Simulation summary

DFT-r2SCAN predicts that the (100) surface of Sc2O3 (C2/m) (16.9 Å film) has a calculated Eg (direct) of 4.302 eV. In the lab, bulk Sc2O3 (Ia-3) shows a band gap of 6.3 eV. SCAN gives the (10-10) surface of PbCdS2 (R-3m) (5.8 Å film) a calculated Eg (direct) of 1.457 eV. DFT-HSE06 predicts that a (100) film of hafnium(IV) oxide (HfO2) (~9 Å thick, outermost Hf replaced by Sn) has a calculated Eg (direct) of 2.187 eV. DFT (LDA) predicts that a sheet of SSeW (Cm) (3-layer) has a calculated Eg (direct) of 1.614 eV. In experiments on SSeW (alloy, P63/mmc), the optical gap is 1.77 eV (1 layer, micro-photoluminescence peak). DFT-r2SCAN gives CaC2-type barium dioxide (001) (16.9 Å thick film) a calculated Eg (direct) of 2.811 eV. HSE06@PBE predicts that CsCl-type caesium bromide (110) (12.0 Å thick film) has a calculated Eg (direct) of 5.047 eV. Experiment gives bulk CsBr (CsCl type, Pm-3m) a band gap of 7.3 eV (mostly low-temperature values). DFT-HSE06 gives ordered In0.5Al0.5N (11-20) (P3m1) (10.0 Å thick film) a calculated Eg (direct) of 2.009 eV. Experiment gives In0.5Al0.5N (alloy, wurtzite, P63mc) an optical gap of 2.56 eV (film, sputtered on sapphire, degenerate n-type 10^20-10^21 cm-3, Burstein-Moss shifted). DFT-PBEsol gives the (10-10) surface of AgRhO2 (P63/mmc) (7.9 Å film) (remark: doubtful: the gap is so narrow that the bands may be crossed or inverted) a calculated Eg (direct) of 0.351 eV. HSEsol predicts that the (001) surface of rock-salt SrS (Fm-3m) (14.8 Å film) has a calculated Eg (direct) of 3.238 eV. As measured, bulk SrS (NaCl structure, Fm-3m) has a smallest direct gap of 4.83 eV (2 K, at X). GLLB-SC gives a sheet of ordered W0.5Mo0.5Se2 (C2/m) (2-layer) a calculated Eg (direct) of 1.851 eV. When bulk W0.5Mo0.5Se2 (alloy, P63/mmc) is measured, the smallest direct gap is 1.56 eV (optical absorption at room temperature). HSE06@PBE predicts that AsGa4PSb2 (Cm) has a calculated Eg (direct) of 0.901 eV. HSE06@PBE predicts that a sheet of hexagonal gallium monotelluride (P63/mmc) (1-layer-thick film) has a calculated Eg (direct) of 2.519 eV. Experimentally, GaTe (P63/mmc) has a smallest direct gap of 1.45 eV (film, optical transmission). DFT-PBE predicts that tetragonal γ-lithium aluminium oxide (001) (6.3 Å thick film) has a calculated Eg (direct) of 3.840 eV. DFT-PBE gives the (11-20) surface of AlVC2 (R3m) (8.1 Å film) a calculated Eg (direct) of 0.727 eV. revPBE+D3 predicts that sphalerite (zinc monosulfide) has a calculated Eg (direct) of 2.126 eV. Measurements on it find a band gap of 3.54 eV (zincblende, 300 K, direct). DFT-HSE06 gives ordered CdS0.5Se0.5 (11-20) (P3m1) (4.3 Å thick film) a calculated Eg (direct) of 3.173 eV. DFT-PBEsol gives the (0001) surface of InGaO3 (R-3) (9.4 Å film) a calculated Eg (direct) of 1.862 eV. Experiment gives bulk InGaO3 (β-Ga2O3 type, C2/m) a band gap of 3.3 eV (approximate). HSE06@PBE predicts that BaF2I2Sr (010) (P21/m) (4.6 Å thick film) has a calculated Eg (direct) of 5.468 eV. DFT-PBE predicts that arsenopyrite iron arsenide sulfide (100) (10.4 Å thick film) (remark: doubtful: the gap is so narrow that the bands may be crossed or inverted) has a calculated Eg (direct) of 0.304 eV. In the lab, bulk FeAsS (P21/c) shows a band gap of 0.78 eV. HSE06@PBE predicts that the (11-20) surface of Cd2PI (P3m1) (8.7 Å film) has a calculated Eg (direct) of 2.107 eV. PBE0@PBE gives ordered Ga0.5Al1.5O3 (R-3) a calculated Eg (direct) of 7.405 eV. Measurements on Ga0.5Al1.5O3 (alloy, R-3c) find a band gap of 7.88 eV (film, XPS energy-loss onset). HSE06@PBE gives elemental silicon-I a calculated Eg (direct) of 3.300 eV. As measured, it has a smallest direct gap of 3.4 eV (298 K, at Γ). HSE06@PBE gives a sheet of ordered InSe0.75S0.25 (C2/m) (2-layer) a calculated Eg (direct) of 1.869 eV. HSE06+D4 gives a (010)-oriented surface of cadmium orthosilicate (Cd2SiO4) (Pbam) (14.6 Å thick film) a calculated Eg (direct) of 1.916 eV.